DFT results

r2SCAN+D4 run on triclinic C8H8N18O8 (P-1, triclinic), under biaxial strain of +2% in the (001) plane finished: mean atomic volume = 10.3 Å³/atom; vs expt.: unstrained C8H8N18O8 (P-1): volume 10.31 Å³/atom (85 K, diffraction)
N12 run on rhombohedral Ca4ZnPb2 (R-3m, rhombohedral) finished: incompressibility = 31 GPa
DFT-PBEsol run on monoclinic AgAlTe2 (Cm, monoclinic) (remark: doubtful: it relaxed to a cell whose proportions differ from the given one's by over 8%) finished: DOS near E_F (about ±0.4 eV) = 0.185 states/eV per atom, E − E(I-42d ordering) = 106.6 meV atom⁻¹
DFT-PBEsol run on monoclinic TaNb3As2N2 (Cm, monoclinic) finished: mean atomic volume = 13.8 Å³/atom
WC run on Sc5IrIn4 (P4/mmm) (remark: doubtful: it includes the strain energy of another functional's geometry) finished: ΔH_f = -0.61 eV atom⁻¹
HSE06+D3(BJ) run on rhombohedral VSe2 (R3m, rhombohedral), lattice parameters set to TaSe2 values finished: magnetization M = 0.35 μB per atom
DFT (LDA) run on PdCoNi2B4 (Pm) finished: mean atomic volume = 8.2 Å³/atom
rVV10 run on C2H6Cd (P21/c) finished: ΔH_f = -0.05 eV atom⁻¹
PET-OMat-S (machine-learned potential) run on trigonal W4RuRhAl6 (P-3m1, trigonal) finished: mean atomic volume = 14.6 Å³/atom
PBEsol+DMFT run on PdPbCl6 (R-3m) finished: largest long-lived d-shell local moment in the paramagnetic state = 0.007 Bohr magnetons, largest instantaneous d-shell magnetic moment = 1.060 Bohr magnetons
DFT-PBEsol run on tetragonal Cr2Co3Cu (P4/mmm, tetragonal) finished: crystallographic density D_x = 9.050 g/cm^3, mean nearest-neighbour distance = 2.424 angstrom, lattice parameter a = 2.468 angstrom, c = 10.37 angstrom, mean distance d_avg of the 12 nearest atoms from the Co site = 2.461 angstrom
SevenNet-0 (machine-learned potential) run on cubic NiO, under biaxial strain of -0.8% in the (001) plane (remark: not the ground state; without LO-TO splitting) finished: top zone-centre optical mode = 238 cm⁻¹; vs expt.: NiO (Fm-3m): highest zone-centre phonon 399 cm⁻¹ (at room temperature, by infrared reflectivity, on a single crystal)
MACE-MPA-0 (machine-learned potential) run on SnSi3O8 (C2) finished: incompressibility = 30 GPa
rVV10 run on triclinic C14H8Fe2N6O4S4 (P-1, triclinic) finished: magnetization M = 0.05 μB per atom
PET-MAD-S 1.6 (machine-learned potential) run on MgRuCuZn (Pmmm), +2.4% biaxial strain in the (001) plane finished: energy difference ΔE with respect to the unstrained lattice = 10.41 meV atom⁻¹, average in-plane stress (σ_xx + σ_yy)/2 (tensile > 0) = 4.801 GPa
hybrid DFT (HSE06) run on rhombohedral PbSrPBr (R3m, rhombohedral) finished: calculated band gap = 1.93 eV